Calculated properties

compound	symmetry	functional	result	measured
BaSr2Te4	Immm, no. 71	r²SCAN+rVV10	volume 39.3 Å³/atom	-
KCuO2	Cmcm, no. 63	r²SCAN+U	volume 17.3 Å³/atom	volume 17.33 Å³/atom (diffraction)
Mg3UN4	I4/mmm, no. 139	r²SCAN	net magnetic moment 0.00 μB/atom	-
Na2P3	Fmmm, no. 69	r²SCAN	volume 22.0 Å³/atom	-
MnCrO3	Ibca, no. 73	r²SCAN	density 5.08 g/cm³; cohesive energy 5.25 eV/atom	-
MnRhIr	P4/mmm, no. 123	r²SCAN	largest atomic moment 3.53 μB; magnetisation 0.00 T; size of the spin polarisation at Fermi level 0.0 %; lead of parallel spins over the best other order -377 meV per magnetic atom	-
Zr2Al	I41/amd	r²SCAN	formation energy -0.34 eV/atom	-
Na2LaYS4	R-3m	r²SCAN+rVV10	net magnetic moment 0.00 μB/atom	-
NaCuSe	P63/mmc	HSE06+D3, of the electrons alone, at long wavelengths	refractive index 2.498; birefringence 0.445	-
Zr2Br3Cl3	P-62m	HSE06	computed band gap 1.03 eV	-
LiFeO2	Pmmn	r²SCAN	largest atomic moment 3.75 μB; magnetisation 0.00 T; lead of parallel spins over the best other order -165 meV per magnetic atom	LiFeO2 (tetragonal, I41/amd): ordered moment 4.5 μB (for Fe, 77 K)
In2Nb3S6	R32, no. 155	r²SCAN+rVV10	density 4.92 g/cm³; energy above competing phases 13 meV/atom; cohesive energy 5.12 eV/atom; states at Fermi level 0.27 per eV per atom	-